Simulation summary

At the r²SCAN level, BaAgAu2In (I-4m2) shows a Fermi-level density of states g(EF) in the presence of SOC of 0.35 per eV per atom.
According to HSE06, triclinic MnIn2F6 (P-1) has a max abs(m) in Mn atomic spheres of 4.17 Bohr magnetons.
At the r²SCAN+U level, monoclinic Ba2CoTeO6 (C2/m) shows an average volume per atom of 14.0 Å^3/atom.
At the r²SCAN shifted to the HSE06 gap level, monoclinic Li3P11 (Cm) shows an index of refraction at 589 nm for light polarized perpendicular to the ab-plane of 2.87, a refractive index na at 589 nm of 3.04 and a refractive index along the b axis at 589 nm of 3.16.
At the r²SCAN level, rhombohedral KCrSe2 (R-3m) shows an E_hull of 0.0 meV per atom, an energy of cohesion of 3.48 eV/atom and a density ρ of 4.39 g/cm³.
According to r²SCAN, orthorhombic Pd7Cu2Au3 (Fmmm) has a reflectance at a wavelength of 450 nm of 56 %, a reflectance at a wavelength of 550 nm of 62 %, a reflectance at a wavelength of 633 nm of 66 % and a reflectance at a wavelength of 650 nm of 66 %.
At the r²SCAN level, orthorhombic Sr2ZnIn3 (Pmm2) shows a real part of the dielectric function at 633 nm of -13 and an imaginary permittivity ε″ at 633 nm of 18.
At the r²SCAN level, high cristobalite (SiO2) shows a hydrostatic bulk modulus of 158 GPa. In experiments on SiO2 (amorphous, fused quartz), the bulk modulus is 36.4 GPa (ultrasonic).
At the HSE06 level, monoclinic Lu2NiMnO6 (P21/c) shows a calculated VBM–CBM gap of 3.15 eV. As measured, Lu2NiMnO6 (P21/c) has a band gap of 1.56 eV (UV-visible absorption).
According to r²SCAN, Zr3NiAl2C (Fd-3m) has a per-atom electron population of the occupied Zr(4d) states of 3.0, a Zr 4d-band center vs. EF (occupied states) of -2.19 eV, a per-atom electron population of the occupied Ni(3d) states of 8.8, a Ni 3d-band center vs. EF (occupied states) of -2.06 eV, a per-atom electron population of the occupied Al(3p) states of 2.5 and an Al 3p-band center vs. EF (occupied states) of -2.86 eV.
At the r²SCAN level, orthorhombic MnNiRhPt (Pmmm) shows a magnetic moment per atom of 0.33 μB per atom.
According to r²SCAN+rVV10, triclinic MgCrO4·5H2O (P-1) has an energy spacing of the two uppermost valence bands of 0.01 eV.
At the r²SCAN level, tetragonal Zr2Ni4AlSi3 (P-4m2) shows a modulus of rigidity of 75.1 GPa, an E-modulus of 198 GPa, a Poisson ratio of 0.32, a density ρ of 6.37 g/cm³, a hydrostatic bulk modulus of 179 GPa and a universal elastic anisotropy index of 0.84.
At the r²SCAN level, hexagonal Y3Mg3PdCuZn (P-6) shows a CIE 1976 lightness of 85, a colour parameter a* of -6, a b* coordinate in CIELAB colour space of 8 and a CIELAB chroma C* of 10.
At the r²SCAN level, monoclinic YAgSnS3 (C2/m) shows an E_hull of 83 meV per atom, an energy of cohesion of 4.31 eV/atom, a density ρ of 5.03 g/cm³ and a heat of formation with spin-orbit effects included of -1.120 eV/atom.
According to r²SCAN+rVV10, rhombohedral CaSn3Cl8 (R-3m) has an average volume per atom of 28.6 Å^3/atom.
At the r²SCAN+rVV10 level, monoclinic CsBaMnS4 (P21/m) shows a valence band effective density of states Nv at 300 K of 5.5e+19 cm^-3, an energy offset ΔE to the next same-spin valence band of 0.00 eV and an energy distance to the opposite-spin VBM of 0.22 eV.
According to r²SCAN+rVV10, orthorhombic C7H8BNO2 (P212121) has a conduction-band effective mass along a of 3.0 m₀, a b-axis electron effective mass of 16 m₀ and an electron effective mass along the c axis of 38 m₀.
According to HSE06, trigonal NaGaHfCl6 (P-31c) has a calculated VBM–CBM gap of 3.60 eV.
According to r²SCAN+rVV10, tetragonal Rb4ICl3 (I4/mmm) has an average volume per atom of 39.0 Å^3/atom.
According to r²SCAN+rVV10, tetragonal Fr4Ca3Br10 (I4/mmm) has a formation energy per atom of -2.21 eV/atom.
According to r²SCAN, tetragonal V5Ga3 (I4/mcm) has a magnetic moment per atom of 0.00 μB per atom.
At the r²SCAN level, tetragonal Nb3WMo4 (P4/mmm) shows a dNN(W–Mo) of 2.75 Å and a dNN(Nb–Mo) of 2.77 Å.
According to r²SCAN, Y6RuS4 (Cmcm) has a stiffness matrix element C55 of 42.7 GPa and a stiffness matrix element C66 of 69.8 GPa.
According to r²SCAN, Mg3ZrRh2 (Amm2) has an unscreened plasma frequency of 1.89 eV, a vF,rms of 2.63 ×10⁵ m/s, a resistivity–mean free path product (ρλ) of 38.9 ×10⁻¹⁶ Ω m², a lowest Drude plasma frequency of 1.72 eV, a highest plasma frequency ωp in any direction of 2.15 eV and a best-axis ρλ of 32.0 ×10⁻¹⁶ Ω m².
According to r²SCAN, cubic ScAgAuIn (F-43m) has a spectral position of the reflectivity minimum of 410 nm and a R_min at the reflectivity dip of 42 %.
At the r²SCAN+rVV10 level, monoclinic UOI3 (C2/m) shows an effective hole mass parallel to b of 0.54 m₀, a hole eff. mass (14° from a) of 3.8 m₀ and an effective mass of holes at 14° to the ab-plane normal of 13 m₀.
At the r²SCAN level, tetragonal Sc2NiRh (P4/mmm) shows a Vzz at the Sc nucleus of -0.33 ×10²¹ V/m², a quadrupole asymmetry parameter for scandium of 0.00, an abs(CQ) for Sc of 1.75 MHz, a highest Sc NQR frequency of 0.375 MHz, a Vzz at the Ni nucleus of 0.40 ×10²¹ V/m² and a quadrupole asymmetry parameter for nickel of 0.00.
At the GW (G₀W₀@r²SCAN) level, tetragonal NbVO4 (I41md) shows a calculated minimum direct band gap of 0.97 eV, a calculated Eg (with SOC) of 0.92 eV, a VBM splitting between the two spin channels of 2.47 eV, an energy separation between the spin-up and spin-down conduction band minima of 0.43 eV, a QP renormalization factor Z_VBM of 0.62 and a Z factor at the conduction band edge of 0.66.
At the r²SCAN+rVV10 level, trigonal CaPbHgCl6 (P-31c) shows an average volume of calcium atoms by Bader partitioning of 13.1 Å^3, an average volume of lead atoms by Bader partitioning of 24.5 Å^3, an average volume of mercury atoms by Bader partitioning of 19.6 Å^3 and an average volume of chlorine atoms by Bader partitioning of 32.4 Å^3.
At the r²SCAN level, ScTiCo (P4/nmm) shows a DOS at EF of 1.39 per eV per atom.
According to HSE06, monoclinic Li2Ni3F8 (C2/m) has a max abs(m) in Ni atomic spheres of 1.76 Bohr magnetons.